First-principles data

Formula	Space group	Case	Theory	Remark	Calculated energy band gap [eV]	observed
ordered AlIn$_{0.5}$Ga$_{0.5}$O$_{3}$	#187	constrained to the Sc$_{2}$InGaO$_{6}$ lattice	r2SCAN0	-	4.02	-
YSc2InN4	I-4m2	-1.2% biaxial strain in the (110) plane	DFT-PBE	-	0.71	-
In$_{2}$GaP$_{3}$	#156	-	DFT (r2SCAN)	-	0.99	-
thortveitite-type In$_{2}$Si$_{2}$O$_{7}$	-	+2% (001) biaxial strain	mBJ	-	4.89	-
MgCd2ZnSe4	I-4	-2.4% biaxial strain in the (001) plane	HSE06@PBE	-	1.95	-
GeO	-	2D slab	DFT-PBE	-	2.15	-
IrCo$_{4}$Ni$_{2}$	#8	+1.8% [100]/[010] shear strain	DFT (LDA)	-	0.00	-
BN	-	sheet, +1% biaxial strain in its plane	HSE06@PBE	-	5.67	-
wurtzite InSb	-	-	DFT (r2SCAN)	-	0.16	InSb (zincblende, F-43m): band gap 0.17 eV (300 K)
ordered Mg$_{0.5}$Cd$_{0.5}$Cl$_{2}$	-	2D slab, uniaxial strain of +1% in the sheet plane, transverse to the shortest primitive vector	hybrid DFT (HSE06)	-	5.79	-
ordered Hf$_{0.5}$Zr$_{0.5}$MoSi	#26	-1.6% (001) biaxial strain	DFT-PBEsol	-	0.00	-
Li2SrGeS4	I-42m	-	GLLB-SC	-	3.66	band gap 3.75 eV (powder, optical absorption edge)
Pb$_{3}$Ti$_{2}$SnO$_{9}$	#6	-	WC	-	2.18	-
KNbSe2	P63/mmc	-3% biaxial strain in the (0001) plane, other dimensions held	DFT-PBE	-	0.81	-
CePdGa6	P4/mmm	-3% biaxial strain in the (100) plane	optB88-vdW	-	0.00	-
Mn$_{5}$CuSe$_{6}$	#148	-	DFT (LDA)	not the ground state	0.00	-
InBSb$_{2}$	#156	-	hybrid DFT (HSE06)	-	0.00	-
Ti2Pd3AlCl2	I-4m2	-	optB88-vdW	-	0.00	-
WVB$_{2}$	#25	constrained to the WVC$_{2}$ lattice	DFT-PBE	-	0.00	-
WMoS2Se2	Pm	-3% biaxial strain in the (001) plane	PBE+D3(BJ)	-	0.85	WMoS2Se2 (alloy, P63/mmc): optical gap 1.74 eV (nanostructure, UV-Vis absorbance)
ordered GaP$_{0.5}$As$_{0.5}$	#156	-	hybrid DFT (HSE06)	-	1.96	GaP0.5As0.5 (alloy, F-43m): band gap 2.05 eV
VSSe	#156	+2% (0001) biaxial strain, out-of-plane dimension fixed	PBE+D3(BJ)	-	0.00	-
LaRh$_{5}$	#191	-	LAK	-	0.00	band gap 0 eV (a metal, no gap)
CdSc2S4	Ama2	-	hybrid DFT (HSE06)	-	2.85	CdSc2S4 (spinel, Fd-3m): band gap 2.3 eV